Compound	Space group	System	observed	Theory	Remark	Result
ordered Sc0.75Al0.25N	P-6m2	-	-	DFT-PBEsol	-	average electron effective mass 0.45 m₀
zincblende HfN	-	-	HfN (Fm-3m): formation enthalpy = -373.6 kJ/mol (298.15 K)	revPBE	doubtful: it includes the strain energy of another functional's geometry	E_form -1.51 eV atom⁻¹
LiAlTe2	I-42d	-	-	PBE+D3(BJ)	-	atomic volume 28.8 Å3/atom
Ca3Cu2FeO6	P4/mmm	+0.5% equibiaxial strain in (001)	-	PET-OMat-S (machine-learned potential)	-	strain energy 0.629 meV/atom; average in-plane stress (σ_xx + σ_yy)/2 (tensile > 0) 1.650 GPa
ordered CdI1.5Cl0.5	R-3m	-	-	PET-OMAD-S+D3(BJ) (machine-learned potential)	-	C44 8.20 GPa; ν_H 0.274
alpha-Al2O3	-	(0001) in-plane biaxial strain of -3.6%, no out-of-plane cell relaxation	-	optB88-vdW	-	average electron effective mass 0.41 m₀
TaNbS5	I4mm	-	-	DFT-PBEsol	-	atomic volume 33.6 Å3/atom
PtCoNi6	R-3m	-	-	PET-OMat-S (machine-learned potential)	-	atomic volume 11.6 Å3/atom
TiSiO4	P2	+1.5% uniaxial strain parallel to [001]	-	PBEsol+U	-	computed minimum direct energy gap 4.272 eV
Na6CSe	Pmmm	-	-	PBE+D3	doubtful: it includes the strain energy of another functional's geometry	E_form 0.13 eV atom⁻¹
KNaH4N2	Pm	at 1.5 GPa	-	mBJ	-	average electron effective mass 0.59 m₀
BiMn2SbO6	R3	-	-	DFT-PBE	-	net spin moment 0.80 μB per atom
Sc2AlN3	P-3m1	-	-	CHGNet 0.3.0+D3(BJ) (machine-learned potential)	-	frequency of the lowest Γ-point optical mode (negative values denote imaginary frequencies) 140.2 cm^-1
L10 AuAg	P4/mmm	+3% uniaxial strain along [100]	-	DFT-PBE	-	density ρ 14.12 g/cc; average Poisson strain -1.174 %
Ga3TeSeS	-	sheet, +0.75% biaxial strain in its plane	-	DFT-PBEsol	-	E_vac − E_CBM 4.07 eV
Sb3As	R-3m	+1.5% equibiaxial strain in (0001)	-	DFT-PBE	without LO-TO splitting	highest phonon wavenumber at q = 0 (without LO–TO splitting) 171 cm^-1
BiTaO4	Cmmm	-	BiTaO4 (Pnna): volume = 13.72 Å³/atom (diffraction)	PW91	-	atomic volume 14.7 Å3/atom
LiBaB3S6	Cc	+2% biaxial strain in the (001) plane	-	HSE06@PBE	-	computed E_g 3.91 eV
ordered Sn0.125Ge0.75Si0.125	Cm	-3% equibiaxial strain in (001)	-	DFT-PBEsol	-	density of electronic states g(E) within roughly 0.2 eV on either side of the Fermi level 0.061 states/eV per atom; strain energy 19.06 meV/atom; average in-plane stress (σ_xx + σ_yy)/2 (tensile > 0) -4.341 GPa
V5B4C2	Cmmm	-	-	DFT-PBE	-	net spin moment 0.00 μB per atom
Hf2S	P63/mmc	-	-	DFT-r2SCAN	doubtful: the average over energy may be far from the value at the Fermi level itself, and can even change the other way	density of electronic states g(E) within roughly 0.2 eV on either side of the Fermi level 0.363 states/eV per atom
Mo6IrAu	Pm-3	-	-	PET-OMAD-S (machine-learned potential)	-	G_VRH 93.20 GPa; VRH Young's modulus 250.0 GPa; C11 461.2 GPa; C12 163.1 GPa; C44 67.41 GPa
AgVO3	Fd-3m	constrained to the AgTaO3 lattice	-	DFT-r2SCAN	-	mean nearest-neighbour distance 2.094 Å; average distance from the V site to its 6 nearest neighbors 1.936 Å
ordered Hf0.5Zr0.5O2	Pc	-1% equibiaxial strain in (001)	-	DFT-PBEsol	-	harmonic mean of the directional hole effective masses 1.984 m₀; strain energy 3.100 meV/atom; average in-plane stress (σ_xx + σ_yy)/2 (tensile > 0) -4.165 GPa